formula	symmetry	theory	result
Ca4HfAs4	P-43n	r2SCAN	density 4.30 g/cm³; energy above competing phases 72 meV/atom; cohesive energy 4.20 eV/atom
NdAlBi2	P2_1/m	r2SCAN+rVV10	energy of formation -0.56 eV/atom
Y4Co19Ir	P-6m2	r2SCAN	magnetisation μ0M in r2SCAN 1.08 T; self-consistent anisotropy field in r2SCAN 15.9 T; self-consistent bound on the energy product in r2SCAN 232 kJ/m³; self-consistent magnetic hardness κ in r2SCAN 2.71
AlHf2O3	P-1	r2SCAN	energy of formation -2.87 eV/atom
Cs3Eu2F9	P-3m1	the Hubbard-I limit (on PBEsol, with multiplets scaled to measurement)	charge-transfer energy from the filled bands to the 4f shell 4.67 eV; valence of the lanthanide in the Hubbard-I limit 3
C69N4	R3	r2SCAN+rVV10	net moment 0.00 μB/atom
Sr2ZnGe	P2_1/m	r2SCAN	bulk modulus 34 GPa
Mo6AgC	Cm	r2SCAN	volume 14.7 Å³/atom